Calculated properties

zinc-blende SiGe (F-43m) / HSE06@PBE / computed smallest direct gap: 2.387 eV
GaAlO3 (R3c) / PBE+D3 / computed smallest direct gap: 3.653 eV; vs expt.: GaAlO3 (alloy, R-3c): band gap = 6.45 eV (film, XPS energy-loss onset)
LaYO3 (P3m1), (11-20) surface, 5.7 Å film / PBE / computed smallest direct gap: 2.808 eV
1T-SnSe$_2$, ultrathin sheet, 3L / r2SCAN+rVV10 / computed smallest direct gap: 1.185 eV; vs expt.: bulk SnSe2 (CdI2 type, P-3m1): smallest direct gap = 1.97 eV (single crystal, 77 K, allowed direct transitions, optical absorption edge)
InGaSeTe (R3m, #160), ultrathin sheet, 2L / PBE+D3(BJ) / computed smallest direct gap: 1.092 eV
MgZnO$_2$ (P4/mmm, #123) / PBEsol+D3(BJ) / computed smallest direct gap: 3.026 eV; vs expt.: MgZnO2 (alloy, P63mc): band gap = 4.5 eV (film)
Cd$_2$ZnS$_2$Se (P3m1, #156) / PBE0@PBE / computed smallest direct gap: 2.212 eV
AlInGa4As6(0 1 0) slab (Cm, no. 8), 18.2 Å thin film / HSE06@PBE / computed smallest direct gap: 1.600 eV
t-LaVO$_4$ / HSE06 / computed smallest direct gap: 4.534 eV
diamond cubic Si (Fd-3m, #227), (001) surface, film thickness: 13.7 Å, termination: H / WC / computed smallest direct gap: 0.944 eV; vs expt.: bulk Si (Fd-3m): smallest direct gap = 3.4 eV (298 K, at Γ)
InGa$_2$SbAs$_2$ (P3m1, #156), (11-20) surface, t$_{film}$ = 4.3 Å / HSE06 / computed smallest direct gap: 2.186 eV
Cd2SSe (P3m1), (11-20) surface, 4.2 Å film / HSE06@PBE / computed smallest direct gap: 3.113 eV
CuPt-ordered InAlP2 (R3m), (11-20) surface, 4.0 Å film / HSE06@PBE / computed smallest direct gap: 2.896 eV; vs expt.: Al0.5In0.5P (alloy, F-43m): smallest direct gap = 2.69 eV (film, 5 K)
hexagonal ZnTe (P6$_3$mc, #186), (11-20) surface, t$_{film}$ = 6.4 Å / BLYP / computed smallest direct gap: 2.550 eV; vs expt.: ZnTe (P63mc): optical gap = 3.13 eV (nanostructure, 1.5 nm, (11-20) face, UV-Vis absorption)
MgSiO$_3$, thin film exposing the (001) face, approx. thickness 7 Å, Se instead of the outermost O / vdW-DF-C09 / computed smallest direct gap: 1.004 eV
TeSe$_5$ (C2, #5), (100) surface, t$_{film}$ = 21.0 Å / PBE0@PBE / computed smallest direct gap: 1.597 eV
Cs2HfCl6 (Fm-3m) / HSE06@PBE / computed smallest direct gap: 5.781 eV; vs expt.: optical gap = 5.6 eV (powder, photoluminescence excitation maximum of the intrinsic 375 nm emission)
Hf4S5Se3 (Cm) / HSE06@PBE / computed smallest direct gap: 1.652 eV
TlSe-type TlInSe$_2$, (101) surface, t$_{film}$ = 10.4 Å / r2SCAN / computed smallest direct gap: 1.730 eV; vs expt.: bulk TlInSe2 (TlSe type, I4/mcm): smallest direct gap = 1.36 eV (single crystal, forbidden direct transition fit, optical absorption)
ZrO$_2$ (P4$_2$/nmc, #137), (100) surface, t$_{film}$ = 3.6 Å / HSE06@PBE / computed smallest direct gap: 5.489 eV; vs expt.: ZrO2 (tetragonal, P42/nmc): smallest direct gap = 5.87 eV (film, nanostructure, 5 nm layers in Al2O3 nanolaminate, Al2O3 absorption subtracted, optical transmission and reflection)
B1 ZnO / PBE / computed smallest direct gap: 2.025 eV; vs expt.: ZnO (P63mc): band gap = 3.3 eV (298 K)
hexagonal ZnS, (10-10) surface, t$_{film}$ = 16.2 Å / HSE06 / computed smallest direct gap: 3.647 eV; vs expt.: bulk ZnS (2H, P63mc): band gap = 3.91 eV (2 K, gap at Gamma)
In$_5$As$_3$Sb$_2$ (R3m, #160), (11-20) surface, t$_{film}$ = 8.9 Å / PBE+D3(BJ) / computed smallest direct gap: 0.790 eV; vs expt.: InAs0.6Sb0.4 (random alloy without CuPt ordering, F-43m): band gap = 0.12 eV (film, 13 K, photoluminescence)
Zn2SSe (R3m), (11-20) surface, 4.0 Å film / rev-vdW-DF2 / computed smallest direct gap: 2.468 eV